Benchmark for red ZnP2

Lattice constant c. Calculations give 18.37 Å with PBEsol and 18.44 Å with r²SCAN. Measurements give 18.69 Å (primitive tetragonal, X-ray diffraction) and 18.668 Å (tetragonal).

Band gap. Calculations give 1.32 eV with PBEsol, 1.98 eV with MS0, 2.04 eV with TASK, 1.37 eV with AM05+U, 2.44 eV with GW (G0W0@HSE06), 2.35 eV with evGW0, 1.33 eV with PBEsol+D3, 1.64 eV with r²SCAN, 2.16 eV with HSE06, 1.35 eV with LDA, 2.26 eV with GW (G0W0@r²SCAN), 1.38 eV with PBE, 1.59 eV with r²SCAN+rVV10 and 1.64 eV with r²SCAN+D3(BJ). In the lab it is 2.14 eV (300 K, indirect absorption edge), 2.21 eV (optical spectra), 2.1 eV (single crystal, indirect gap) and 2.22 eV (roughly, an indirect gap, at 4.2 K, by optical absorption, on a single crystal).

C44. Calculations give 49 GPa with r²SCAN. In the lab it is 42.9 GPa (by ultrasound, on a single crystal) and 42.85 GPa (single crystal, ultrasonic velocities).

C12. Calculations give 56.1 GPa with r²SCAN. In the lab it is 30.76 GPa (single crystal, ultrasonic velocities) and 30.8 GPa (by ultrasound, on a single crystal).

Formation energy. Calculations give -0.336 eV/atom with PET-MAD-S 1.6 (machine-learned potential), -0.326 eV/atom with HSE06, -0.31 eV/atom with r²SCAN+rVV10, -0.331 eV/atom with r²SCAN, -0.246 eV/atom with PET-OMat-S (machine-learned potential) and -0.241 eV/atom with PBEsol. In the lab it is -101.7 kJ/mol, or -0.3513 eV/atom (formation enthalpy, tetragonal, 298 K).

Lattice constant a. Calculations give 5.027 Å with PBEsol and 5.059 Å with r²SCAN. Experiment gives 5.07 Å (tetragonal).

Bulk modulus. Calculations give 80 GPa with r²SCAN+rVV10 and 77 GPa with r²SCAN. In the lab it is 62.91 GPa (listed as experimental) and 63.6 GPa (by ultrasound, on a single crystal).

Direct gap. Calculations give 1.47 eV with PBEsol, 2.58 eV with G0W0@HSE06, 1.53 eV with PBE, 2.39 eV with GW (G0W0@r²SCAN), 1.50 eV with AM05+U, 2.48 eV with evGW0 from r²SCAN, 2.28 eV with HSE06, 2.13 eV with TASK, 2.50 eV with GLLB-SC, 2.36 eV with DD-r²SCANH, 1.46 eV with LDA, 1.45 eV with PBEsol+D3, 2.29 eV with HSE06@PBE and 1.75 eV with r²SCAN. In the lab it is 2.46 eV (smallest direct gap, at an unstated temperature) and 2.46 eV (smallest direct gap, optical spectra).

C66. Calculations give 67 GPa with r²SCAN. Measurements give 52.08 GPa (single crystal, ultrasonic velocities) and 52.1 GPa (by ultrasound, on a single crystal).

Lattice thermal conductivity at 300 K. Calculations give 19.63 W/(m K) with Boltzmann equation in r²SCAN and 20 W/(m K) with r²SCAN. Measurements give 14 W/(m K) (thermal conductivity, single crystal, 300 K).